First-principles data

According to WC, half-Heusler YNiBi ((001) biaxial strain, ε = +2%) (remark: without LO-TO splitting) has a highest zone-center phonon of 181 cm-1. According to DFT (r2SCAN), ordered Ba0.25Ca0.75O [Cmmm, #65] has a density of 4.237 g/cm³, a mean distance to the nearest neighbour of 2.455 Å, a lattice constant a of 7.120 Å, a lattice constant b of 10.03 Å, a lattice constant c of 3.528 Å and a mean distance from the Ca site to its 6 nearest neighbours of 2.474 Å. According to BEEF-vdW, gold germanide (Au3Ge) [Pmmn, #59] has a reflectance at 589 nm of 67.38 %, an extinction coefficient at 589 nm of 4.461, a refractive index at 193 nm of 1.296 and an extinction coefficient at 193 nm of 1.815. At the HSE06+D3 level, CSe2 [Cmce, #64] shows a volume of 32.9 Å³/atom. Measurements on C5H12Cl2N4OZn (P-1) at ambient pressure find a volume of 11.14 Å³/atom (100 K, diffraction). At the r²SCAN+D3(BJ) level, C5H12Cl2N4OZn [P-1, #2] (external pressure of 6 GPa) shows a volume of 8.2 Å³/atom. According to MACE-MPA-0 (machine-learned potential), Ga2Al3PAs4 [Imm2] has a lowest optical phonon at the zone centre (negative if imaginary) of 63.20 cm⁻¹. According to SevenNet-0 (machine-learned potential), barium ruthenium tin oxide (BaRu2SnO6) [P4/mmm, #123] (remark: without LO-TO splitting) has a highest zone-center phonon of 556 cm-1. According to DFT (PBEsol), cubic AgTaO3 has a theoretical band gap of 1.62 eV. According to MACE-MPA-0 (machine-learned potential), La4GePTe2 [Imma, #74] (62% unlike-species pairs, Imma ordering) has a shear modulus (Hill average) of 33.54 GPa, a Young's modulus (Hill average) of 84.10 GPa, a highest zone-centre vibration of the computed cell of 220.7 cm⁻¹, an energy relative to the P2/m order of 33.33 meV/atom, a Poisson's ratio (Hill average) of 0.254 and a longitudinal speed of sound in a polycrystal of 4.115 km/s. According to rev-vdW-DF2, SnPtSe4 [C2/m] has a formation energy of -0.38 eV/atom. At the r²SCAN-L level, scandium silicide (ScSi) [Pnma, #62] shows a density of states within about 0.2 eV of the Fermi level of 0.482 states/eV per atom. At the DFT (PBEsol) level, nickel platinum silicide (NiPt3Si8) [Pm-3m, #221] ((110) biaxial strain, ε = +1.2%) (remark: doubtful) shows a refractive index at 589 nm of 3.558 and an extinction coefficient at 589 nm of 2.150. According to DFT (r2SCAN), intermetallic Ti2NbSn [P4_2/mmc, #131] has a volume of 18.3 Å³/atom. According to DFT (r2SCAN), barium strontium ruthenium selenide (Ba2SrRuSe6) [R-3, #148] has a magnetic moment of 0.28 μB/atom. At the r²SCAN-L level, RuCo2CuAl4 [R-3m] shows a reflectance at 589 nm of 48.68 %, a refractive index at 589 nm of 2.161, an extinction coefficient at 589 nm of 2.618, a refractive index at 193 nm of 1.901 and an extinction coefficient at 193 nm of 2.309. At the DFT (r2SCAN) level, Y2CoPtGa4Al8 [I4/mmm, #139] (remark: doubtful) shows a density of states within about 0.4 eV of the Fermi level of 0.273 states/eV per atom.